| compound | symmetry | system | functional | calculated minimum direct energy gap [eV] | experimental value |
|---|---|---|---|---|---|
| germanium monoselenide (GeSe) | - | atomically thin sheet, +1.6% biaxial strain in its plane | HSE06@PBE | 1.415 | - |
| ordered Sn0.5Si0.5O2 | #5 | - | r2SCAN | 3.866 | - |
| ordered Cs0.5Rb0.5Ga3 | #8 | +5.4% shear strain between [010] and [100] | PBE0@PBE | 1.277 | - |
| baddeleyite-type TiO2 | P21/c | - | PBEsol | 2.312 | TiO2 (anatase, I41/amd): smallest direct gap 3.98 eV (experiment quoted from earlier work) |